Computed values

crystal	space group	case	method	volume per atom [Å^3/atom]	observed
thortveitite-type Sc2Si2O7	-	-	optB86b-vdW	11.6	volume 11.47 Å³/atom (diffraction)
SiGe9	I-4m2	-0.8% uniaxial strain along [110]	r2SCAN0	22.0	-
trigonal Al3PSb2	P3m1	-	r2SCAN	26.3	-
FePt	Pmma	-	r2SCAN	13.9	FePt (P4/mmm): volume 13.80 Å³/atom (diffraction)
monoclinic Se	P21	-	rVV10	28.6	Se (P21/c): volume 29.81 Å³/atom (299 K, diffraction)
tetragonal intermetallic MgAu2Al	P4/mmm	-	HSE06	16.7	-
trigonal HfSnPtS6 (hafnium tin platinum sulfide)	P312	-	vdW-DF	24.2	-
rhombohedral Y2CO	R-3m	-	HSE06	15.2	-
rhombohedral ordered MgSe0.5Te0.5	R-3m	+1% strain applied along the [1-100] axis	LAK	24.0	-
half-Heusler NbIrGe	-	-1.5% strain applied along the [111] axis	TM	17.6	unstrained NbIrGe (Pnma): volume 15.52 Å³/atom (diffraction)
monoclinic Y4CNS2	P2/m	-	vdW-DF	19.0	-
orthorhombic intermetallic CdLaY	Cmcm	-	PET-MAD-S 1.6 (machine-learned potential)	30.2	-